{"formula": "NiCuAl2", "sg": "P4/mmm", "case": "+1% biaxial strain in the (001) plane", "xc": "DFT (LDA)", "density of states within about 0.2 eV of the Fermi energy [states/eV per atom]": 0.233, "average Fermi velocity [10⁵ m/s]": 9.198, "E_strained − E_unstrained [meV per atom]": 1.020, "average in-plane stress (tensile positive) [GPa]": 1.502}
{"formula": "Tl2WBr6", "sg": "Fm-3m", "case": "-3% biaxial strain in the (111) plane, other dimensions held", "xc": "DFT (LDA)", "density of states within about 0.2 eV of the Fermi energy [states/eV per atom]": 0.981}
{"formula": "Fe6PtPdNi2", "sg": "P4mm", "xc": "DFT-r2SCAN", "magnetic moment [μB per atom]": 1.97}
{"formula": "RbCrSe2 (rubidium chromium selenide)", "sg": "R-3m", "xc": "DD-PBE0", "remark": "doubtful: the step to a band edge, which was taken from another method's bands, may not hold here", "calculated band gap [eV]": 1.50}
{"formula": "intermetallic MgLa4Ag2Zn", "sg": "R-3m", "case": "+0.5% uniaxial deformation along [0001]", "xc": "DFT-HSE06", "average volume per atom [Å³ per atom]": 28.9}
{"formula": "TaPtSi (tantalum platinum silicide)", "sg": "Pnma", "case": "(001) biaxial strain, ε = +1.5%", "xc": "DFT-PBEsol", "average volume per atom [Å³ per atom]": 15.2}
{"formula": "Ba2CaCu2Tl2O8", "sg": "I4/mmm", "case": "+2.4% uniaxial strain along [100]", "xc": "PET-MAD-S 1.6 (machine-learned potential)", "average volume per atom [Å³ per atom]": 14.9, "lab value": "unstrained Ba2CaCu2Tl2O8 (I4/mmm): volume = 14.52 Å³/atom (diffraction)"}
{"formula": "RhBa3C3N3", "sg": "P6_3/m", "case": "6 GPa", "xc": "DFT-r2SCAN", "electron band mass [m₀]": 0.70}
{"formula": "LiIrPb2O6 (lithium iridium lead oxide)", "sg": "R3", "xc": "DFT-HSE06", "calculated band gap [eV]": 0.00}
{"formula": "intermetallic Ti2NbMn3", "sg": "P4/mmm", "case": "-1.5% uniaxial deformation along [001]", "xc": "PET-OMat-S (machine-learned potential)", "E_strained − E_unstrained [meV per atom]": 2.588, "uniaxial stress (+ tensile, − compressive) [GPa]": -4.031}
{"formula": "Sr4Sb2S", "sg": "I4/mmm", "xc": "PET-MAD-S 1.6 (machine-learned potential)", "elastic constant C44 [GPa]": 3.59, "Poisson's ratio (Hill)": 0.336}
{"formula": "ZnGaAlS4 (zinc gallium aluminum sulfide)", "sg": "I-4", "case": "(001) biaxial strain, ε = -1.2%", "xc": "HSE06@PBE", "calculated direct gap E_g,dir [eV]": 4.043}